At the rSCAN level, wurtzite BeTe [P63mc] shows a volume of 22.6 Å³ per atom.

According to r2SCAN+D3(BJ)+SOC, Y3Cd2Ag [P4/mmm, no. 123] has a volume of 24.8 Å³ per atom.

According to r²SCAN, SrMgZnGa2 [I-4m2, no. 119] has a volume of 21.9 Å³ per atom.

According to r2SCAN+rVV10+SOC, ZrSn2S2Se4 [C2/m, no. 12] (pressure: 1 GPa) has a volume of 24.4 Å³ per atom.

According to r²SCAN, HfTaZn2 [P4/mmm] has a volume of 16.7 Å³ per atom.

According to PET-OMat-S (machine-learned potential), Ba2LaSbO6 [Fm-3m, no. 225] has a volume of 16.7 Å³ per atom.

According to PET-OMat-S (machine-learned potential), Pt7Cu [Fm-3m, no. 225] has a volume of 15.2 Å³ per atom. When it is measured, the volume is 14.77 Å³/atom (diffraction).

At the GFN1-xTB (tight binding) level, WMoS4 [Amm2] (remark: doubtful: it relaxed to a cell whose proportions differ from the given one's by over 8%) shows a volume of 17.4 Å³ per atom.